PBEsol+U run on beta-Mn₂V₂O₇ (C2/m, #12), -2.4% equibiaxial strain in (001) finished: magnetic moment = 0.91 μB per atom
HISS run on RhMn₃Ag₂ (Pm, #6) finished: magnetic moment = 0.73 μB per atom
DFT (PBEsol) run on MnCo₂Ga₃ (P4/mmm, #123), pressurized to 12 GPa finished: magnetic moment = 0.37 μB per atom
DFT (PBEsol) run on NbMoRuCo (F-43m), -1.2% uniaxial strain along [111] finished: magnetic moment = 0.11 μB per atom
TM run on CuCrO₂ (P6₃/mmc, #194), +1.5% equibiaxial strain in (0001) finished: magnetic moment = 0.75 μB per atom
hybrid DFT (HSE06) run on ordered Mn₃Si₀.₅Ge₀.₅C (I4̄2m, #121), +3% equibiaxial strain in (001) (remark: doubtful: it relaxed to a cell whose proportions differ from the given one's by over 8%) finished: magnetic moment = 2.42 μB per atom
DFT-LDA run on FeRuO₄ (I4₁md, #109), in the unit cell of FeSbO₄ finished: magnetic moment = 0.00 μB per atom
BLYP run on Heusler TaCo₂Al, -0.5% equibiaxial strain in (001) (remark: doubtful: the smearing may have much effect on the result) finished: magnetic moment = 0.50 μB per atom [expt.: unstrained TaCo2Al (Fm-3m): saturation moment per atom 0.375 μB]
PBEsol+SOC run on SmAsO4 (I41/a) finished: magnetic moment = 0.83 μB per atom
DFT (PBEsol) run on PtNi₁₅ (P6̄m2, #187) finished: magnetic moment = 0.60 μB per atom
HSE06+D3(BJ) run on C₁₀H₁₂Cl₂CuN₄O₂ (P1̄, #2) finished: magnetic moment = 0.03 μB per atom
DFT (PBEsol) run on wolframite-type FeVO₄ finished: magnetic moment = 0.80 μB per atom
DFT (PBEsol) run on CaMn₂O₅ (Pmmn, #59), +1% [001] uniaxial strain finished: magnetic moment = 0.00 μB per atom
DFT-LDA run on CeRu₂As₂ (I4/mmm, #139) finished: magnetic moment = 0.07 μB per atom [expt.: saturation moment per atom 0.234 μB (powder, in a saturating field, along c, 2 K, high-field magnetisation along the easy axis)]
DFT (PBEsol) run on Mg₄La₂NdAg₄ (Immm, #71) finished: magnetic moment = 0.36 μB per atom
DFT (r2SCAN) run on Co₇Ag (Fmm2, #42) finished: magnetic moment = 1.56 μB per atom
DFT (r2SCAN) run on MnB (I4₁/amd, #141), pressurized to 10 GPa finished: magnetic moment = 1.07 μB per atom [expt.: MnB (Pnma) at ambient pressure: saturation moment per atom 0.96 μB]
DFT (PBEsol) run on MnIrZn₄ (C2/m, #12) finished: magnetic moment = 0.00 μB per atom
hybrid DFT (HSE06) run on FeCoF6 (R-3) finished: magnetic moment = 0.12 μB per atom
r2SCAN+rVV10 run on NiAlCl₆ (C2/m, #12), +1.5% equibiaxial strain in (100) finished: magnetic moment = 0.12 μB per atom
hybrid DFT (HSE06) run on CdCoF₅ (Immm, #71) (remark: doubtful: two programs disagree under PBEsol) finished: magnetic moment = 0.57 μB per atom
DFT (r2SCAN) run on quaternary Heusler CrFeCoGe (F-43m) finished: magnetic moment = 0.75 μB per atom [expt.: saturation moment per atom 0.7625 μB (polycrystal, 1.8 K, VSM)]
TPSS run on W₄Fe₅Ge (P4/mmm, #123) finished: magnetic moment = 0.78 μB per atom
vdW-DF2 run on Ti₂FeIr₂PdZnGa (I2₁2₁2₁, #24), +2.4% [100] uniaxial strain, lateral dimensions fixed finished: magnetic moment = 0.03 μB per atom
DFT (r2SCAN) run on BaCo2Si (P63/mmc), -1.2% biaxial strain in the (0001) plane finished: magnetic moment = 0.80 μB per atom
DFT-LDA run on C₁₄H₁₀Br₄FeS₉ (P1̄, #2), pressurized to 4 GPa finished: magnetic moment = 0.13 μB per atom
OFR2 run on B2 NiMn (Pm-3m), +1% biaxial strain in the (001) plane, other dimensions held finished: magnetic moment = 2.24 μB per atom
DFT (PBEsol) run on Nb2VPt (P42/mmc), spins alternating (100) planes (remark: doubtful) finished: magnetic moment = 0.05 μB per atom
LAK run on Mn₆Al₂O (P3̄m1, #164) finished: magnetic moment = 2.37 μB per atom
DFT (r2SCAN) run on Mn₂CoPt₂Pd₃ (Amm2, #38) finished: magnetic moment = 1.45 μB per atom
DFT (PBEsol) run on Bi₃MnFeSb₃O₁₄ (R3̄m, #166) (remark: not the ground state) finished: magnetic moment = 0.41 μB per atom
mBEEF run on Fe₃CoNi₈ (Cmmm, #65) finished: magnetic moment = 1.39 μB per atom